Simulation summary

According to LDA, BC8 silicon (-1% equibiaxial strain in (111)) has a computed band gap of 0.0 eV. Experimentally, unstrained Si (BC8, Ia-3) has a band gap of 0.03 eV (direct). At the r2SCAN level, monoclinic AsBiLu4PSb [P2/m] shows a computed band gap of 0.0 eV. At the HISS level, tetragonal Ga5ScZn [P4/mmm] (at the lattice parameters of YZnGa5) shows a computed band gap of 0.0 eV. At the AM05 level, AlYZn4 [P6/mmm] shows a computed band gap of 0.0 eV. At the HSE06 level, monoclinic calcium metavanadate [C2/m] (-1% strain applied along the [001] axis) shows a computed band gap of 4.5 eV. According to HSE06, cubic GaOSc3 [Pm-3m] (at the lattice parameters of Sc3FeO) has a computed band gap of 0.0 eV. According to HSE12s, monoclinic CuTa5 [C2/m] has a computed band gap of 0.0 eV. According to HSE12s, tetragonal MgSnTi2 [P4/mmm] has a computed band gap of 0.0 eV. According to RS-DDH, rhombohedral AlGeP [R3m] has a computed band gap of 1.0 eV. According to rev-vdW-DF2, monoclinic Ba2In3Mg [Cm] (external pressure of 1 GPa) has a computed band gap of 0.0 eV. At the HSE06 level, orthorhombic Al2In2PSb3 [Pmm2] shows a computed band gap of 1.0 eV. According to HSE06, tetragonal Bi2In4PSb [I-4] (+1% equibiaxial strain in (001)) has a computed band gap of 0.0 eV. At the HSE06 level, orthorhombic Al3AsInSb3 [Amm2] shows a computed band gap of 0.9 eV. At the HSE06 level, orthorhombic C3Ca2 [Pnnm] shows a computed band gap of 2.3 eV. According to LDA, trigonal MgO3Zn2 [P-3m1] has a computed band gap of 1.9 eV. In experiments on MgO3Zn2 (alloy, P63mc), the band gap is 3.99 eV (film, optical transmission). According to HISS, tetragonal Ag3BiS4 [I-42m] (remark: doubtful) has a computed band gap of 0.8 eV.